Calculated properties

CsNp(SO4)2 (P21/c) by r2SCAN+U => average volume per atom 15.5 Å³ per atom; vs measured: volume 15.29 Å³/atom (296 K, diffraction)
Sr$_2$RhPd$_3$Ge$_4$ (#115) by DFT (r2SCAN) => average volume per atom 19.5 Å³ per atom
Li4CrAsO6 (C2) by r2SCAN+U => average volume per atom 8.5 Å³ per atom
Na5AmO6 (C2/m) by DFT (r2SCAN) => average volume per atom 12.6 Å³ per atom
HfMo$_4$ (#12) by DFT (r2SCAN) => average volume per atom 16.6 Å³ per atom
LaAgBiO (#129) by DFT (r2SCAN) => average volume per atom 23.5 Å³ per atom
Rb3PaO4 (Cmmm) by DFT (r2SCAN) => average volume per atom 20.4 Å³ per atom
Sr$_3$Au$_6$Sn$_5$ (#59) by DFT (r2SCAN) => average volume per atom 24.3 Å³ per atom
Pa$_3$UO$_8$ (#166) by DFT (r2SCAN) => average volume per atom 13.6 Å³ per atom
Pb$_2$YSbO$_6$ (#12) by DFT (r2SCAN) => average volume per atom 14.3 Å³ per atom; vs measured: Pb2YSbO6 (C2/c): volume 14.33 Å³/atom (300 K, diffraction)
CaRhPt (#74) by DFT (r2SCAN) => average volume per atom 18.1 Å³ per atom
AuSbSe (#6) by DFT (r2SCAN) => average volume per atom 24.0 Å³ per atom
Na$_6$NpO$_6$ (#148) by DFT (r2SCAN) => average volume per atom 13.8 Å³ per atom
W3Ru3Pt2 (Pmmm) by DFT (r2SCAN) => average volume per atom 14.7 Å³ per atom
MnNiPd$_3$ (#63) by DFT (r2SCAN) => average volume per atom 14.0 Å³ per atom
KTe$_2$O$_6$ (#12) by DFT (r2SCAN) => average volume per atom 14.6 Å³ per atom; vs measured: volume 14.34 Å³/atom (diffraction)
LiAgHgCl$_4$ (#74) by DFT (r2SCAN) => average volume per atom 23.8 Å³ per atom
CrSe2 (P-3m1) by r2SCAN+rVV10 => average volume per atom 20.3 Å³ per atom
Pb$_4$O(PO$_4$)$_2$ (#14) by DFT (r2SCAN) => average volume per atom 16.1 Å³ per atom; vs measured: volume 15.75 Å³/atom (diffraction)
Sr$_4$Ta$_2$O$_9$ (#60) by DFT (r2SCAN) => average volume per atom 15.3 Å³ per atom
C36H42O2 (P-1) by r2SCAN+rVV10 => average volume per atom 7.9 Å³ per atom
BaCaLa$_2$Rh (#123) by DFT (r2SCAN) => average volume per atom 38.6 Å³ per atom
TaCoPd$_2$ (#38) by DFT (r2SCAN) => average volume per atom 14.3 Å³ per atom
YRu$_4$Si$_2$ (#136) by DFT (r2SCAN) => average volume per atom 15.3 Å³ per atom